PET-OMAD-S+D3(BJ) (machine-learned potential) gives rhombohedral ordered Si0.75Ge0.25O2 in R-3 a B0 of 310 GPa.

r²SCAN predicts that cubic ZrFe2 in Fd-3m (on the lattice of ZrV2) has a computed band gap of 0.0 eV.

GGA-PBEsol gives trigonal ordered Si0.5Ge0.5 in P3m1 (+0.75% biaxial strain in the (0001) plane) a computed band gap of 0.5 eV. As measured, Si0.5Ge0.5 (alloy, amorphous) has an optical gap of 1.43 eV (film, hydrogenated a-Si,Ge:H, about 50 at.% Ge, magnetron sputtered, Tauc plot).

GGA-PBE gives Ni4SiGe3 in Pm (-1% biaxial strain in the (001) plane) a lattice parameter a of 5.305 angstrom, a b-axis lattice constant of 3.403 angstrom, a lattice constant c of 5.862 angstrom, a ρ of 7.545 g/cm³, an average nearest-neighbor distance of 2.332 angstrom and a shortest Ge–neighbor distance in the first coordination shell of 2.343 angstrom.

r²SCAN predicts that rhombohedral Bi5Sb3 in R3m (at 4.5 GPa) has a cell volume per atom of 31 Å³ per atom.

GGA-PBE predicts that WSi2 in Fm-3m has a cell volume per atom of 17 Å³ per atom. In the lab, WSi2 (I4/mmm) shows a volume of 13.48 Å³/atom (diffraction).

GGA-PBEsol gives rhombohedral CaB3C3 in R3m a cell volume per atom of 10 Å³ per atom.

DFT-LDA predicts that hexagonal AlP5N6 in P-6m2 has a cell volume per atom of 12 Å³ per atom.

GGA-PBE gives rhombohedral ordered Na0.5Li0.5Ta0.5Nb0.5S3 in R3 a directional harmonic mean hole mass ⟨1/mh*⟩⁻¹ of 1.088 m0.

SevenNet-l3i5+D3(BJ) (machine-learned potential) predicts that WMoS2Se2 in P3m1 (remark: without LO-TO splitting) has a top zone-centre optical mode of 419 cm^-1.

WC predicts that B2 cobalt aluminide in Pm-3m has a density of electronic states g(E) within roughly 0.2 eV on either side of the Fermi level of 0.412 states/eV per atom and a mean Fermi speed of 2.947 10⁵ m/s.

GGA-PBEsol predicts that cubic bismuth orthosilicate in I-43d (+1.6% uniaxial strain along [001]) has a computed direct gap Eg,dir of 3.994 eV. Experimentally, unstrained Bi4Si3O12 (I-43d) has an optical gap of 4.35 eV (single crystal, transmission cut-off wavelength).